Calculated properties

compound	symmetry	theory	remark	energy of formation [eV per atom]	experiment
Ca3GdNiO6	R-3c	PBE+U	-	-2.84	-
orthorhombic Sr3Fe2Ni4P6	Immm, orthorhombic	PBE	-	-0.80	-
NaNbWO6	Imma	AM05	doubtful: it includes the strain energy of another functional's geometry	-2.34	-
rhombohedral Cs2Mn3HfF12	R-3m, rhombohedral	PBE+U	-	-3.35	-
orthorhombic ZrHf7Si8	Pmmm, orthorhombic	PBEsol	-	-0.55	-
Zn4S2SeTe	Pmm2	PBE	doubtful: it includes the strain energy of another functional's geometry	-0.66	-
VTi2NbSi8	Amm2	r2SCAN	doubtful: it includes the strain energy of another functional's geometry	-0.42	-
antiperovskite YPd3B	-	PBEsol	-	-0.63	-
hexagonal Co4SiGe	P-6m2, hexagonal	RPBE	-	-0.16	-
trigonal In3GaP4	P3m1, trigonal	SCAN	doubtful: it includes the strain energy of another functional's geometry	-0.33	-
cubic Al4AsSb3	P-43m, cubic	PET-OMat-S (machine-learned potential)	-	-0.21	-
trigonal Tl2InBi3	P-3m1, trigonal	PET-OMat-S (machine-learned potential)	-	0.07	-
monoclinic GeTi5C5Sn	Cm, monoclinic	PBE	doubtful: it includes the strain energy of another functional's geometry	-0.17	-
cubic Co3HgC	Pm-3m, cubic	MACE-MPA-0 (machine-learned potential)	-	0.23	-
Ni2MnIn	Pm-3m	PBEsol	doubtful: it includes the strain energy of another functional's geometry	-0.02	Ni2MnIn (Fm-3m): formation enthalpy -98 kJ/mol (give or take 0.021, by direct reaction calorimetry)
tetragonal potassium niobate (KNbO3)	P4mm, tetragonal	PBEsol	-	-2.62	KNbO3 (orthorhombic perovskite, Amm2): formation enthalpy -1336 kJ/mol (powder, 298 K, oxide melt solution calorimetry with thermochemical cycle)